According to LDA, a (001) slab of LiCaSb (lithium calcium antimonide) (#62) (film 16.4 angstroms in thickness) has a theoretical band gap of 0.73 eV.
According to r²SCAN, a (11-20) slab of SrAuAs (strontium gold arsenide) (#194) (film 11.1 angstroms in thickness) has a theoretical band gap of 0.00 eV.
According to PBEsol, a (010) slab of Y2CuGe6 (yttrium copper germanide) (#38) (film 6.0 angstroms in thickness) has a theoretical band gap of 0.00 eV.
At the PBEsol level, a (001) slab of SrCuS2 (strontium copper sulfide) (#63) (film 9.0 angstroms in thickness) shows a theoretical band gap of 0.82 eV.
According to WC, the (010) surface of Pb3SSe2 (P21/m) (8.5 Å film) has a theoretical band gap of 1.13 eV.
At the HSE06 level, ScCr6Ge6 (scandium chromium germanide) (#191) shows a theoretical band gap of 0.00 eV.
At the HSE06 level, Pb4SnS5 (C2/m) shows a theoretical band gap of 0.58 eV. As measured, Pb0.8Sn0.2S (alloy, Pnma) has a band gap of 1.22 eV (295 K, diffuse reflectance).
At the r2SCAN-L level, the (010) surface of CoRhAs2 (P21/m) (5.3 Å film) shows a theoretical band gap of 0.00 eV.